Simulation summary

ordered Hf0.75Ti0.25O2 (space group No. 12) (-0.8% biaxial strain in the (001) plane) was studied in vdW-DF, where its V/N equals 12.4 Å^3/atom. O5 V2 (space group No. 43) was studied in GGA-PBEsol (remark: doubtful), where its V/N equals 20.9 Å^3/atom. In the lab, O5 V2 (Pmmn) shows a volume of 12.91 Å³/atom (diffraction). Within BEEF-vdW, Mo6 Pt1 Rh1 (space group No. 200) is found to have a V/N of 15.7 Å^3/atom. rocksalt YN (space group No. 225) (+1.5% uniaxial strain along [001]) was studied in HSE, where its V/N equals 14.7 Å^3/atom. In experiments on unstrained YN (Fm-3m), the volume is 14.50 Å³/atom (diffraction). Within r2SCAN-L, Ru2 Sn1 Zr1 (space group No. 225) is found to have a V/N of 16.9 Å^3/atom. Within PET-OMat-S (machine-learned potential), BaY3Al8 (space group P3m1) is found to have a V/N of 21.7 Å^3/atom. Within PET-MAD-S 1.6 (machine-learned potential), Sc2Si (space group P-62m) is found to have a V/N of 20.0 Å^3/atom. Li1 Sc1 Te2 (space group No. 166) was studied in GGA-PBEsol, where its V/N equals 24.9 Å^3/atom. Within GGA-PBEsol, Ag1 Al2 Si1 Sr1 (space group No. 44) (remark: doubtful: it relaxed to a cell whose proportions differ from the given one's by over 8%) is found to have a V/N of 20.2 Å^3/atom. Sc4In2CN (space group P-3m1) was studied in GGA-PBEsol, where its V/N equals 17.4 Å^3/atom. O1 Se1 Zr1 (space group No. 129) was studied in r²SCAN, where its V/N equals 15.0 Å^3/atom. Within r2SCAN-L, Ir1 Ti5 (space group No. 65) is found to have a V/N of 16.3 Å^3/atom. Within GGA-PBEsol, TiHf2B6 (space group P6/mmm) is found to have a V/N of 9.3 Å^3/atom. Within SCAN, As2 Pd2 Sr1 (space group No. 139) is found to have a V/N of 19.7 Å^3/atom. Al1 As1 H1 Na1 (space group No. 186) (at 12 GPa) was studied in PBE0, where its V/N equals 15.0 Å^3/atom. Within GGA-PBEsol, Al1 Cu1 (space group No. 141) is found to have a V/N of 13.1 Å^3/atom. Measurements on Al1 Cu1 (C2/m) find a volume of 14.03 Å³/atom (diffraction).